Computed values

Nb2TiCN2 in P-3m1 by vdW-DF-cx -> electronic DOS in a window of about ±0.4 eV centered on the Fermi energy 0.428 states/eV per atom
Al2GaN3 in Cmc21, neutral Al vacancy (V_{Al}) (site 1 of 2), 48-atom simulation cell by DFT-PBEsol -> total spin moment per cell 3 μB, largest on-site spin moment 0.445 μB
In2NAs (11-20) in R3m, 5.8 Å thick by DFT-PBEsol -> IP 4.84 eV
BiSbTe3 in R3m, 2D sheet, 2 ML by r2SCAN+D4 (remark: doubtful) -> EA 4.33 eV
Cu2NbTi (100) in P2/m, 9.6 Å thick by DFT-PBEsol -> γ_surf 2.37 J/m²
Zn4CdS3Te2 in R3m by DFT-PBE -> harmonic mean of the directional hole effective masses 0.218 mₑ, GH 23.06 GPa, Hill Young's modulus EH 60.35 GPa, elastic modulus C11 84.06 GPa, elastic modulus C12 38.33 GPa
CuAu-ordered InGaSb2 in P-4m2 by SevenNet-l3i5 (machine-learned potential) -> cell volume per atom 33.1 Å^3/atom
SnTiS4 in P3m1, vanadium on the Sn site, 1 out of 4 by SevenNet-0+D3(BJ) (machine-learned potential) -> substitution energy -1.34 eV
alpha-AlH3 by r2SCAN+D3(BJ) (remark: doubtful: it includes the strain energy of another functional's geometry) -> formation enthalpy -0.07 eV per atom; vs observed: formation enthalpy = -12 kJ/mol, or -0.031 eV/atom (298 K, calorimetry)
TiGaSb in Fdd2, (100) surface, 6.7 Å film by MACE-MPA-0 (machine-learned potential) -> γ_surf 0.99 J/m²
Au (111) in Fm-3m, 14.1 Å thick by DFT (r2SCAN) (remark: doubtful: it includes the strain energy of another functional's geometry) -> γ_surf 0.81 J/m²; vs observed: Au (Fm-3m): mean surface energy = 1.4 J/m² (solid-vapor)
GaAl3P3As in Pmm2, Hg substituting for Ga, 1 in 4 by DFT-PBEsol (remark: doubtful: it includes the strain energy of another functional's geometry) -> substitution energy 1.83 eV
InAl3N4 in P63mc by PET-OMat-S (machine-learned potential) -> formation enthalpy -1.05 eV per atom
rhombohedral Sb in R-3m, (11-20) surface, 10.8 Å film by DFT-PBEsol -> mean NN distance 2.840 angstrom, z_max − z_min of the slab's atomic positions 8.373 angstrom, minimum atomic pair distance r_min 2.770 angstrom
TiHfSi4 (110) in F222, 8.5 Å thick by DFT-PBE -> mean NN distance 2.539 angstrom, z_max − z_min of the slab's atomic positions 7.723 angstrom, minimum atomic pair distance r_min 2.451 angstrom
Ga2SbP in P-4m2 by DFT-PBEsol -> largest normal-mode wavenumber at the simulation cell's Brillouin-zone center 322.0 cm^-1, mixing enthalpy with respect to F-43m GaSb and F-43m GaP 72.13 meV/atom
Cu in Fm-3m, (001) surface, 10.7 Å film by PET-OMAD-S (machine-learned potential) -> γ_surf 1.88 J/m²; vs observed: Cu (Fm-3m): mean surface energy = 1.725 J/m²
As2Se3 in C2/m, neutral Se vacancy (V_{Se}) (site 2 of 3), 30-atom simulation cell by HSE06@PBE -> calculated largest energy gap near the Fermi level 0.959 eV, calculated E_LUMO − E_HOMO 0.959 eV; vs observed: undoped As2Se3 (amorphous): optical gap = 1.76 eV (298 K, Tauc gap)
MoWNb2Se8 in Pmm2, neutral Se vacancy (V_{Se}) (next to 2 Mo and 1 Nb), 24-atom simulation cell by r2SCAN+D3(BJ) -> mean outward relaxation of the nearest neighbours around the defect -0.139 angstrom, largest displacement magnitude among host-lattice atoms 0.203 angstrom
ZnHgSSe (11-20) in P3m1, 4.0 Å thick by hybrid DFT (HSE06) -> calculated minimum direct energy gap 2.935 eV
Mo4S7Se in P3m1, As on the S site (As_{S}) (site 3 of 7), 14.3% As substitution by DFT (LDA) (remark: doubtful) -> total spin moment per cell 0.000 μB, largest on-site spin moment 0.000 μB
Au3Pd2, (100) slab, roughly 8 Å in thickness, a {211} face of the cubic parent, outermost palladium substituted with cobalt by DFT-PBEsol -> net magnetic moment μ 0.41 μ_B/atom
AlIn4P3Sb2 (010) in Cm, 6.4 Å thick by revPBE+D3(BJ) (remark: doubtful: it includes the strain energy of another functional's geometry) -> γ_surf 0.81 J/m²
Sb2Te3 in R-3m by DFT (LDA) -> cell volume per atom 31.4 Å^3/atom; vs observed: volume = 31.24 Å³/atom (diffraction)